Calculated properties

- Ba2S3 (I4_1md, tetragonal), +3% uniaxial deformation along [001]: PBEsol length of lattice vector a 5.815 angstrom, c-axis lattice parameter 16.39 angstrom, density 4.444 g cm⁻³, mean nearest-neighbour distance 2.654 angstrom, shortest center-to-vertex distance in the S coordination polyhedron 2.103 angstrom, longest S–X distance (X = first-shell neighbor) 3.300 angstrom; vs experiment: unstrained Ba2S3 (I41md): a = 6.112, c = 15.95 Å (experimental cell quoted from ICSD 70058), density = 4.13 g/cm³ (single crystal, X-ray density, X-ray diffraction)